First-principles data

barium chloride (BaCl₂) [Fm-3m, cubic], with the lattice vectors of SrCl₂
functional: PBE
Hill shear modulus: 13.53 GPa
E_Hill: 37.49 GPa
stiffness matrix element C11: 78.74 GPa
stiffness matrix element C12: 42.28 GPa
stiffness matrix element C44: 11.06 GPa

SnGeSi₂O₈ [Pmmm, orthorhombic]
functional: r2SCAN
calculated E_g^dir: 2.495 eV

HfGe₂SiO₈ [Pm, monoclinic], (001) biaxial strain, ε_∥ = +1.6%, ε_⊥ = 0
functional: r2SCANh
calculated energy gap: 3.22 eV

In₂B₂N₃Sb [Amm2, orthorhombic]
functional: PBE
heat of formation: 0.24 eV per atom

InGaO3 [Cm], -3% uniaxial strain along [010]
functional: PBEsol
lattice parameter a: 12.31 Å
b-axis lattice constant: 3.084 Å
c-axis lattice parameter: 6.469 Å
ρ_calc: 6.539 g/cc
average nearest-neighbor distance: 1.946 Å
shortest Ga–X distance (X in the first shell): 1.856 Å

PZT 50/50 (Pb₂ZrTiO₆) [P4mm, tetragonal], [110] axis strained uniaxially by +1.5%
functional: PBE
volume: 14.3 Å^3/atom

aluminium selenide (Al₂Se₃) [P6₁, hexagonal]
functional: PBE
ρ_calc: 3.778 g/cc
average nearest-neighbor distance: 2.409 Å
lattice parameter a: 6.943 Å
c-axis lattice parameter: 18.38 Å
mean distance between the selenium site and the 3 closest atoms: 2.489 Å
measured: Al2Se3 (α): density 3.91 g/cm³

gamma′-NiFe₃N, [110] axis strained uniaxially by -1.5%
functional: MACE-MPA-0 (machine-learned potential)
volume: 10.5 Å^3/atom

cubic ScPb2TaO6 [Fm-3m]
functional: PBE
lattice parameter a: 8.203 Å
ρ_calc: 8.859 g/cc
average nearest-neighbor distance: 2.190 Å
measured: a = 8.136 Å (powder X-ray diffraction)

In6VGe2O9 [I4/mmm]
functional: PBE+U
heat of formation: -1.50 eV per atom

divanadium carbide (V₂C) [P-3m1, trigonal], with the lattice vectors of Nb₂C
functional: PBE
average nearest-neighbor distance: 2.072 Å
mean distance between the vanadium site and the 3 closest atoms: 2.072 Å

aluminium chloride (AlCl₃) [C2/m, monoclinic], [010] axis strained uniaxially by +0.5%
functional: PBE+D3(BJ)
longest Cl bond length in the first coordination shell: 2.333 Å
average transverse strain: -0.092 %

ordered Zr₀.₅Ti₀.₅H [Pm, monoclinic], (001) biaxial strain, ε_∥ = +1.5%, ε_⊥ = 0
functional: PBE
DOS within ~0.4 eV of E_F: 0.661 states/eV per atom
strain energy per atom: 4.005 meV/atom
mean biaxial stress (tension positive): 3.836 GPa

cubic perovskite NbSrO₃, -1% (001) biaxial strain
functional: PET-MAD-S 1.6 (machine-learned potential)
volume: 13.0 Å^3/atom
measured: unstrained NbSrO3 (Pnma): volume 13.07 Å³/atom (diffraction)

SnSTe, atomically thin sheet
functional: PBE
remark: doubtful
DOS within ~0.2 eV of E_F: 0.243 states/eV per atom

GeSi₂N₄ [Cc, monoclinic], [001] axis strained uniaxially by -3%
functional: PBEsol
longest N bond length in the first coordination shell: 1.848 Å
average transverse strain: 0.581 %